[SOGGA] Pd5Ti3 (P4/mmm), +2.4% [100] uniaxial strain, lateral dimensions fixed: electronic density of states near the Fermi level (within about 0.2 eV) = 0.666 states/eV per atom, energy difference ΔE with respect to the unstrained lattice = 5.392 meV/atom, tension-positive uniaxial stress = 4.968 GPa
[PBEsol] CoMo2Ti (Imm2), ↑↑↓↓ spin order: total magnetic moment per atom = 0.00 μ_B/atom
[v2-sregTM] MgTlSbBr6 (P312): directional harmonic mean hole mass ⟨1/mh*⟩⁻¹ = 2.324 m₀
[HISS] Sn2CoRhBa (P4/nmm), at the lattice parameters of BaRhIrSn2: calculated VBM–CBM gap = 0.00 eV
[PET-OMat-S (machine-learned potential)] IrZrAs (P4/nmm): formation energy = -0.56 eV atom⁻¹
[r²SCAN] Al7Lu3 (Cmmm): formation energy = -0.31 eV atom⁻¹
[rSCAN] ordered Cs0.5Rb1.5Cd2OTe2 (P1) (remark: doubtful: it includes the strain energy of another functional's geometry): formation energy = -1.05 eV atom⁻¹
[HSE06] wurtzite MgSe, uniaxial strain ∥ [11-20]: -0.75%: cell volume per atom = 26.2 Å^3/atom
[r²SCAN] NiPt2Y (P4/mmm): total magnetic moment per atom = 0.12 μ_B/atom
[SCAN] Sn2ZnBeAs4 (I-42m): CBM effective mass = 0.12 m₀
[PET-OMat-S+D3(BJ) (machine-learned potential)] C14H12O8S4 (P-1), uniaxial strain ∥ [100]: +1.2%: energy difference ΔE with respect to the unstrained lattice = 0.033 meV/atom, tension-positive uniaxial stress = 0.088 GPa
[MACE-MPA-0 (machine-learned potential)] CoCu3Al6 (P3m1), -1% uniaxial strain along [1-100]: energy difference ΔE with respect to the unstrained lattice = 0.775 meV/atom, tension-positive uniaxial stress = -1.742 GPa
[HSE06] Cu2ZnSnS4 (Pmn21), +2.4% biaxial strain in the (010) plane: distance from Cu to its farthest first-shell neighbor = 2.363 Å, strain perpendicular to the (010) plane = -1.831 %
[r²SCAN] Au5Rh3 (I-4m2) (remark: doubtful: it includes the strain energy of another functional's geometry): formation energy = 0.19 eV atom⁻¹
[vdW-DF2] CoPuC2 (Amm2), +2.25% equibiaxial strain in (001), other strain components zero: electronic density of states near the Fermi level (within about 0.2 eV) = 1.479 states/eV per atom, average electron speed at the Fermi level = 0.850 10⁵ m/s, electron spin polarization in an energy window around EF = 91.69 %, largest single-site spin moment (m_max) = 5.106 Bohr magnetons
[LDA] AuSbO2 (C2/m): calculated VBM–CBM gap = 1.48 eV
[r²SCAN] ZnBa2S3 (Pnma): calculated VBM–CBM gap = 2.36 eV [experiment: band gap 3.18 eV (powder, optical absorption spectrum)]
[r²SCAN] ScSbSe3, atomically thin sheet, both in-plane lattice constants changed by -0.8%: calculated VBM–CBM gap = 1.44 eV
[HSE06] RuW5Ta6 (Immm): electronic density of states near the Fermi level (within about 0.4 eV) = 0.471 states/eV per atom
[r²SCAN-L] Pd4BaO8 (R-3m), at the lattice parameters of BaNi4O8 (remark: doubtful: the cells may differ in a second way, such as a distortion that only some of them made, so their differences needn't come from the stated change): electronic density of states near the Fermi level (within about 0.4 eV) = 0.662 states/eV per atom
[HSE06] Ga5Co2Sr (Immm): electronic density of states near the Fermi level (within about 0.2 eV) = 0.414 states/eV per atom, VRH shear modulus G = 42.31 GPa, Hill-averaged Young's modulus = 104.1 GPa, Poisson's ratio νH in the Hill approximation = 0.231, polycrystalline longitudinal sound velocity = 4.281 km s⁻¹, polycrystalline transverse sound velocity = 2.533 km s⁻¹
[HISS] Fe5Co6In (Immm): electronic density of states near the Fermi level (within about 0.4 eV) = 0.163 states/eV per atom, electron spin polarization in an energy window around EF = 31.49 %, largest single-site spin moment (m_max) = 3.334 Bohr magnetons
[rVV10] C5H5BrClN (Pca21), at 2 GPa: calculated lowest direct bandgap = 2.592 eV
[PBEsol] TiNb2WC4 (R3m): formation energy = -0.55 eV atom⁻¹